Task: estimate the PET-OMat-S (machine-learned potential) result for CuPt-ordered GaP0.5As0.5 in R3m ([0001] axis strained uniaxially by +0.8%).
Answer: volume 22.4 Å³/atom

Q: What does PW91 give for HgZn2Sn3P6 in P-4m2 (biaxially strained by +1% in the (110) plane)?
A: The volume is 24.9 Å³/atom.

Q: What does PET-MAD-S 1.6 (machine-learned potential) give for KCuInS3 in Imm2?
A: The volume is 21.5 Å³/atom.

Task: estimate the MACE-MPA-0 (machine-learned potential) result for SnWS4 in Imma.
Answer: volume 22.2 Å³/atom

Task: estimate the DFT-LDA result for GaAlO3 in R32 (biaxially strained by +1.5% in the (0001) plane).
Answer: volume 9.2 Å³/atom

Q: What does GGA-PBE give for Ga2AlP3 in P3m1?
A: The volume is 21.2 Å³/atom.

Task: estimate the MACE-MPA-0 (machine-learned potential) result for Cd4S3Se in P3m1.
Answer: volume 27.2 Å³/atom

Q: What does DFT-LDA give for ZrTiI8 in C2 (-1.5% biaxial strain in the (100) plane)?
A: The volume is 34.4 Å³/atom.

Task: estimate the GGA-PBEsol result for NbTi3Si4 in Pmmm.
Answer: volume 14.5 Å³/atom

Task: estimate the revTPSS result for tin disulfide in I-42d (remark: doubtful: it relaxed to a cell whose proportions differ from the given one's by over 8%).
Answer: volume 29.4 Å³/atom

Task: estimate the MACE-MPA-0 (machine-learned potential) result for KH2PO3Te in Cm.
Answer: volume 18.4 Å³/atom

Q: What does GGA-PBEsol give for LiNbO3-type manganese metastannate (biaxially strained by -1.5% in the (0001) plane)?
A: The volume is 11.6 Å³/atom.
Experiment gives unstrained MnSnO3 (R-3) a volume of 12.02 Å³/atom (diffraction).

Q: What does MACE-MPA-0 (machine-learned potential) give for LiAuSb in P4/nmm (-2% biaxial strain in the (100) plane)?
A: The volume is 22.6 Å³/atom.

Q: What does SevenNet-l3i5 (machine-learned potential) give for Zn5S4Te in I-4m2 (-4.5% biaxial strain in the (001) plane)?
A: The volume is 21.1 Å³/atom.

Task: estimate the GGA-PBEsol result for Li4Hg2SiGeO8 in Pm.
Answer: volume 11.5 Å³/atom

Task: estimate the GGA-PBEsol result for Ag3ClBr2 in P-6m2.
Answer: volume 22.3 Å³/atom

Task: estimate the GFN1-xTB (tight binding) result for rock-salt TiN in Fm-3m (+1.5% biaxial strain in the (001) plane).
Answer: volume 9.3 Å³/atom
When unstrained TiN (Fm-3m) is measured, the volume is 9.49 Å³/atom (diffraction).

Task: estimate the GGA-PBEsol result for Li7BiO6 in R3.
Answer: volume 9.8 Å³/atom

Task: estimate the r²SCAN result for In2GaAlN4 in P3m1.
Answer: volume 13.2 Å³/atom

Q: What does PET-OMat-S (machine-learned potential) give for ZrGe2SiO8 in Cmm2?
A: The volume is 10.1 Å³/atom.

Task: estimate the PET-OMat-S (machine-learned potential) result for NaLiI6O16 in P-4 (biaxially strained by -1.6% in the (100) plane) (remark: doubtful: the cells may differ in a second way, such as a distortion that only some of them made, so their differences needn't come from the stated change).
Answer: volume 16.2 Å³/atom

Task: estimate the PET-OMAD-S (machine-learned potential) result for HfZrTi2S8 in C2/m.
Answer: volume 20.4 Å³/atom

Task: estimate the PBE+U result for MnNiVO4 in Cmcm.
Answer: volume 12.1 Å³/atom

Q: What does GGA-PBE give for Fe2OF3 in Cmcm (-0.5% biaxial strain in the (001) plane) (remark: not the ground state)?
A: The volume is 12.0 Å³/atom.

Q: What does GGA-PBEsol give for ZrNb3 in Cmmm (biaxially strained by +1.2% in the (001) plane)?
A: The volume is 18.6 Å³/atom.

Task: estimate the GGA-PBE result for Au4PbSnP4 in Amm2 (biaxially strained by -2.25% in the (001) plane).
Answer: volume 20.7 Å³/atom

Q: What does PBE+U give for Cs5RbMn2O5 in Cm?
A: The volume is 27.5 Å³/atom.

Task: estimate the DFT-LDA result for GeSiN2O in Cm (biaxially strained by +1.5% in the (001) plane).
Answer: volume 12.9 Å³/atom

Task: estimate the GGA-PBE result for MgCr6Ge6 in P6/mmm.
Answer: volume 14.1 Å³/atom

Q: What does PET-OMAD-S (machine-learned potential) give for Zn3InGaO6 in R3m (at 3 GPa)?
A: The volume is 11.6 Å³/atom.

Q: What does GGA-PBEsol give for Y2TaNbO8 in C2 (biaxially strained by +2.4% in the (010) plane)?
A: The volume is 12.4 Å³/atom.

Task: estimate the rigid-ion Morse (force field) result for SnGeSi4O12 in C2 (at 8 gigapascals).
Answer: volume 11.6 Å³/atom